Calculated properties

CaFe$_4$Sb$_{12}$ skutterudite; DFT (PBEsol); longitudinal sound velocity: 4.63 km/s; transverse sound velocity: 2.61 km/s; Debye temperature T$_D$: 306 K
marcasite-type ruthenium diantimonide (Pnnm); rev-vdW-DF2; longitudinal sound velocity: 5.06 km/s; transverse sound velocity: 3.01 km/s; Debye temperature T$_D$: 352 K [experiment: Debye temperature 359 K (single crystal, calorimetric, specific heat)]
α-tungsten carbide; LAK; longitudinal sound velocity: 7.20 km/s; transverse sound velocity: 4.42 km/s; Debye temperature T$_D$: 660 K [experiment: longitudinal speed of sound 6.89 km/s (ultrasonic), transverse speed of sound 4.3 km/s (ceramic, hot-pressed, 2.8 wt% W2C, about 1% porosity), Debye temperature 617 K (from elastic constants, per gram-atom of alloy)]
1T-chromium ditelluride (P$\bar{3}$m1); DFT (PBE); longitudinal sound velocity: 2.78 km/s; transverse sound velocity: 1.50 km/s; Debye temperature T$_D$: 162 K
corundum-type vanadium trioxide; DFT (r2SCAN); longitudinal sound velocity: 7.97 km/s; transverse sound velocity: 4.25 km/s; Debye temperature T$_D$: 657 K [experiment: longitudinal speed of sound 7.517 km/s (α-Al2O3 type (trigonal), single crystal, 273 K, Hill average, ultrasonic pulse), transverse speed of sound 4.058 km/s (α-Al2O3 type (trigonal), single crystal, 273 K, Hill average, ultrasonic pulse), Debye temperature 625.2 K (α-Al2O3 type (trigonal), single crystal, 298 K, from elastic constants, from Hill average moduli, ultrasonic pulse)]
L12 In$_3$Yb; MS2; longitudinal sound velocity: 3.36 km/s; transverse sound velocity: 1.95 km/s; Debye temperature T$_D$: 224 K
AuBe5-type Ni$_5$Zr; vdW-DF2; longitudinal sound velocity: 5.51 km/s; transverse sound velocity: 2.90 km/s; Debye temperature T$_D$: 405 K [experiment: Debye temperature 485 K (AuBe5 type)]
AuSi$_3$Sr (I4mm); PBE+D3; longitudinal sound velocity: 4.83 km/s; transverse sound velocity: 2.62 km/s; Debye temperature T$_D$: 325 K [experiment: Debye temperature 410 K (polycrystal, calorimetric, low-temperature specific heat)]
Ge (germanium); r2SCAN+D4; longitudinal sound velocity: 5.26 km/s; transverse sound velocity: 3.24 km/s; Debye temperature T$_D$: 374 K [experiment: longitudinal speed of sound 5400 m/s (low frequency), transverse speed of sound 3.2 km/s (cubic), Debye temperature 374 K (compiled low-temperature limit)]
scheelite-type strontium molybdate (I4$_1$/a); optB88-vdW; longitudinal sound velocity: 5.07 km/s; transverse sound velocity: 2.75 km/s; Debye temperature T$_D$: 370 K [experiment: longitudinal speed of sound 5.079 km/s (Hill average from single-crystal elastic constants, ultrasonic pulse), transverse speed of sound 2.83 km/s (298 K, Hill average from single-crystal elastic constants, ultrasonic pulse), Debye temperature 373 K (calorimetric, relaxation calorimetry)]
monoclinic CDP (P2$_1$/m); rVV10; longitudinal sound velocity: 3.56 km/s; transverse sound velocity: 1.87 km/s; Debye temperature T$_D$: 246 K
rock salt lithium chloride (Fm$\bar{3}$m); DFT (PBEsol); longitudinal sound velocity: 5.55 km/s; transverse sound velocity: 3.31 km/s; Debye temperature T$_D$: 430 K [experiment: longitudinal speed of sound 5.26 km/s (298 K), transverse speed of sound 3.108 km/s (rock salt, 300 K, Hill average of measured single-crystal constants, ultrasonic pulse), Debye temperature 420 K (from measurements near half the Debye temperature)]
B2 cesium chloride; DFT (r2SCAN); longitudinal sound velocity: 2.88 km/s; transverse sound velocity: 1.65 km/s; Debye temperature T$_D$: 166 K [experiment: longitudinal speed of sound 2.839 km/s (CsCl structure, polycrystal, derived from elastic constants and density, VRH average), transverse speed of sound 1.576 km/s (CsCl type, 293 K, Hill average from single-crystal constants, ultrasonic pulse), Debye temperature 159 K (from elastic constants)]
hexagonal close-packed zirconium; PBE+D3; longitudinal sound velocity: 4.64 km/s; transverse sound velocity: 2.26 km/s; Debye temperature T$_D$: 267 K [experiment: longitudinal speed of sound 4.698 km/s (polycrystal, ultrasonic interferometry), transverse speed of sound 2.25 km/s (polycrystal, 293 K), Debye temperature 290 K (compiled low-temperature limit)]
cubic perovskite barium iridate; rev-vdW-DF2; longitudinal sound velocity: 5.28 km/s; transverse sound velocity: 2.70 km/s; Debye temperature T$_D$: 381 K [experiment: BaIrO3 (3C): Debye temperature 335 K (calorimetric, low-temperature specific heat)]
rutile nickel difluoride; DFT (LDA); longitudinal sound velocity: 6.24 km/s; transverse sound velocity: 2.81 km/s; Debye temperature T$_D$: 419 K [experiment: longitudinal speed of sound 6.147 km/s (rutile, 300 K, isotropic Hill average from single-crystal elastic constants, ultrasonic pulse), transverse speed of sound 3.088 km/s (rutile, 300 K, isotropic Hill average from single-crystal elastic constants, ultrasonic pulse), Debye temperature 459 K (single crystal, from elastic constants)]